Simulation summary

NiGe (space group F-43m); DFT (PBEsol); cell volume per atom 18.0 Å^3/atom; vs measured: NiGe (Pnma): volume 13.40 Å³/atom (diffraction)
BaTe2 (space group I4/mcm), (001) in-plane biaxial strain of +2%; DFT (PBE); cell volume per atom 40.8 Å^3/atom
LaYbAl2O6 (space group P-3m1), under an applied pressure of 10 GPa; DFT (PBEsol); cell volume per atom 11.6 Å^3/atom
V3Ge (space group P63/mmc); PET-OMat-S (machine-learned potential); cell volume per atom 13.7 Å^3/atom; vs measured: V3Ge (Pm-3n): volume 13.48 Å³/atom (diffraction)
AlYSc2O6 (space group R32); DFT (r2SCAN); cell volume per atom 12.0 Å^3/atom
SiGe (space group P3m1), under an applied pressure of 1 GPa; DFT (PBE); cell volume per atom 21.8 Å^3/atom
cubic ReO3 (space group Pm-3m), at 10 GPa; AM05; cell volume per atom 12.8 Å^3/atom; vs measured: ReO3 (Pm-3m) at ambient pressure: volume 13.02 Å³/atom (diffraction)
B2 NiMn (space group Pm-3m), -3% uniaxial strain along [111]; revPBE; cell volume per atom 12.6 Å^3/atom; vs measured: unstrained NiMn (Pm-3m): volume 13.23 Å³/atom (diffraction)
InGaN2 (space group R3m); optB88-vdW; cell volume per atom 14.1 Å^3/atom
CuInSn2P4 (space group I-4), +2.4% strain applied along the [001] axis; PET-MAD-S 1.6 (machine-learned potential); cell volume per atom 23.6 Å^3/atom
TiTaW (space group Imma), -1.2% strain applied along the [001] axis; SevenNet-l3i5 (machine-learned potential); cell volume per atom 17.0 Å^3/atom
Ni3Pd (space group Fm-3m); MEAM (force field); cell volume per atom 12.1 Å^3/atom
TiCoNi2Al2 (space group Amm2), under an applied pressure of 4 GPa; DFT (PBEsol); cell volume per atom 12.0 Å^3/atom
NiCuAl2 (space group P4/mmm), +1% biaxial strain in the (100) plane; DFT (PBEsol); cell volume per atom 12.4 Å^3/atom
Sn2GePb (space group Pmm2); SevenNet-0 (machine-learned potential); cell volume per atom 35.4 Å^3/atom
Hf2Fe4SnC (space group P4/mmm); PET-MAD-S 1.6 (machine-learned potential); cell volume per atom 12.9 Å^3/atom
TlGaS2 (space group P-6m2); DFT (LDA); cell volume per atom 23.5 Å^3/atom
GeSi5 (space group I-4m2), under an applied pressure of 2 GPa; Tersoff (force field); cell volume per atom 20.0 Å^3/atom
Ta3Nb2VN6 (space group P-6), +0.5% strain applied along the [0001] axis; DFT (PBE); cell volume per atom 11.2 Å^3/atom
Pd2AuIn (space group Fm-3m), at 10 GPa; LAK; cell volume per atom 16.8 Å^3/atom
InPbS (space group R-3m), under an applied pressure of 2 GPa; rev-vdW-DF2; cell volume per atom 27.5 Å^3/atom
CsCl-type YZn; PET-OMAD-S (machine-learned potential); cell volume per atom 21.8 Å^3/atom; vs measured: volume 22.56 Å³/atom (diffraction)
MgTiGeO5 (space group Amm2), (010) in-plane biaxial strain of +1.2%; rigid-ion Morse (force field); cell volume per atom 11.4 Å^3/atom
CaZn2P2 (space group P-3m1), +1.5% biaxial strain in the (11-20) plane; DFT (PBEsol); cell volume per atom 19.0 Å^3/atom; vs measured: unstrained CaZn2P2 (P-3m1): volume 19.31 Å³/atom (diffraction)